{"formula": "GaS", "sg": "No. 166", "xc": "QSGW", "QSGW direct band gap [eV]": 3.37, "experimental value": "GaS (3-layer polytype, R-3m): band gap 2.55 eV (film, room-temperature photoluminescence)"}
{"formula": "hexagonal La2O2S", "sg": "No. 164", "xc": "DFT-r2SCAN", "lattice thermal conductivity along the most conductive direction at room temperature (BTE, r2SCAN) [W/m·K]": 11.69}
{"formula": "BiS2Sc4", "sg": "No. 63", "xc": "the Boltzmann equation for a metal (on r²SCAN's electron-phonon coupling, with PBEsol's spin-orbit correction)", "electron mean free path λ at room temperature (r2SCAN, with any SOC correction) [nm]": 4.9, "phonon contribution to the electrical resistivity at room temperature [μΩ·cm]": 77.89, "r2SCAN square-wire resistivity ρ (w = 8 nm, T = 300 K, any SOC correction included) [μΩ·cm]": 77.5, "r2SCAN Drude scattering time τ of electrons at room temperature, including any SOC correction [fs]": 14.7, "r2SCAN electrical resistivity anisotropy ratio (max/min, including any SOC correction)": 1.86, "phonon-limited resistivity at room temperature along the most conductive direction (r2SCAN, with any spin-orbit correction) [μΩ·cm]": 58.97}
{"formula": "Hf2NbMn3", "sg": "P63/mmc", "xc": "DFT-r2SCAN", "average volume per atom [Å³ per atom]": 16.8}
{"formula": "NSbTb2", "sg": "No. 129", "xc": "DFT-HSE06", "remark": "4f levels left out", "calculated Eg [eV]": 0.00}
{"formula": "Ti2TaGe2", "sg": "P4/mbm", "xc": "DFT-r2SCAN", "bulk modulus K [GPa]": 163}
{"formula": "C2Nb3", "sg": "No. 166", "xc": "r²SCAN+rVV10", "shear elastic modulus [GPa]": 145, "Young's modulus E [GPa]": 366}
{"formula": "MgZnSe2", "sg": "P-4m2", "xc": "DFT-HSE06", "calculated Eg [eV]": 2.95}
{"formula": "Bi3NbO7", "sg": "P-1", "xc": "r²SCAN+rVV10", "bulk modulus K [GPa]": 53}
{"formula": "MnFeP2", "sg": "Pmc21", "xc": "r²SCAN+rVV10", "max. atomic moment [μ_B]": 2.00, "volume magnetization μ0M [T]": 0.00, "abs(P(EF)) [%]": 0.00, "ferromagnetic stabilization energy relative to the lowest competing magnetic order [meV per magnetic atom]": -61}
{"formula": "SrPb2(BO3)2", "sg": "P-3", "xc": "r²SCAN+rVV10", "average volume per atom [Å³ per atom]": 16.9}
{"formula": "Mg2SSe", "sg": "No. 115", "xc": "DD-RSH-CAM with spin-orbit coupling", "calculated Eg [eV]": 4.68}
{"formula": "Tl4Si5O12", "sg": "C2/c", "xc": "r²SCAN with the gap of HSE06, with independent particles", "k (film, λ = 365 nm)": 0.00, "index of refraction of the film at 365 nm": 1.99}
{"formula": "AgAl3As2Se2", "sg": "No. 115", "xc": "a model fitted to full electron-phonon transport (PBEsol, on bands fitted to HSE06's)", "optimized power factor S²σ for electron doping (directional mean, model calibrated on full matrix elements) [μW/(cm K²)]": 7.5}
{"formula": "(001) Fe4GaMn surface", "sg": "No. 2", "xc": "DFT-r2SCAN", "electron work function [eV]": 3.79}
{"formula": "B6Ba", "sg": "No. 221", "xc": "DFT-r2SCAN", "light transmittance τv of a layer of thickness 10 nm under daylight illumination [%]": 55, "localized surface plasmon resonance quality factor −ε1/ε2 at 800 nm": 0.00, "optical reflectance for 800 nm light [%]": 29, "absolute reflectance anisotropy between polarizations at 800 nm [points]": 0}
{"formula": "SbSc4Te3", "sg": "No. 139", "xc": "HSE06, intrinsic part, bands filled at 300 K", "spin Hall conductivity (HSE06) [ħ/e S/cm]": -34, "SHC for spin along the spin-current direction (HSE06) [ħ/e S/cm]": 19}
{"formula": "Zr3ZnN", "sg": "Cmcm", "xc": "isotropic Eliashberg theory in r²SCAN", "r2SCAN-based isotropic Migdal–Eliashberg critical temperature corrected for spin-orbit interaction where applicable [K]": 1.5}
{"formula": "BeFe3Ta2", "sg": "No. 166", "xc": "DFT-r2SCAN", "density [g cm⁻³]": 11.77, "energy relative to competing phases [meV per atom]": -29, "atomization energy per atom [eV/atom]": 5.78, "density of states at the Fermi energy [per eV per atom]": 0.59}
{"formula": "RhIn2Si2", "sg": "C2/m", "xc": "DFT-r2SCAN", "average volume per atom [Å³ per atom]": 18.5}
{"formula": "stannite CdCu2GeS4", "case": "temperature: 300, mass of: Cd, mass: 65.4", "xc": "Boltzmann equation in r²SCAN, with Cd's mass set to 65.4", "directionally averaged κL at room temperature from the r2SCAN phonon BTE with one element's mass altered [W/m·K]": 5.75, "lattice thermal conductivity along the most conductive direction at room temperature (BTE, r2SCAN, atomic mass of one element changed) [W/m·K]": 6.09, "r2SCAN BTE phonon thermal conductivity κph in the direction of poorest heat conduction at room temperature, with one element assigned a different mass [W/m·K]": 5.07, "κ_lat anisotropy ratio (max/min) at room temperature from the r2SCAN phonon BTE with mass substitution on a single element": 1.20, "isotopically pure average lattice thermal conductivity at room temperature (r2SCAN, BTE, one element's mass changed) [W/m·K]": 5.79, "r²SCAN BTE mode-averaged phonon linewidth normalized by frequency at room temperature with mass substitution on one element [%]": 2.84}
{"formula": "InNaTe4Zn2", "sg": "No. 121", "xc": "r²SCAN's bands fitted to HSE06's (with spin-orbit coupling)", "HSE06+SOC band gap of the bands used [eV]": 1.78}
{"formula": "double perovskite Cl6Cs2MoNa", "sg": "No. 225", "xc": "DFT-HSE06", "double refraction at 193 nm calculated from HSE06 hybrid-functional bands": 0.037, "index of refraction at λ = 193 nm (HSE06)": 1.86}
{"formula": "Ba2LuO6Sb", "sg": "No. 225", "xc": "Boltzmann equation in the hybrid HSE06", "relative coherence contribution to the lattice thermal conductivity at room temperature (BTE, HSE06) [%]": 5.81, "highest-to-lowest directional ratio of lattice thermal conductivity κl at room temperature obtained by solving the BTE with HSE06": 1.00, "κL along the lowest-κ direction at room temperature (HSE06, BTE) [W/m·K]": 4.82, "mean relative phonon linewidth at room temperature (BTE, HSE06) [%]": 2.05, "directionally averaged HSE06 κL at room temperature [W/m·K]": 4.82}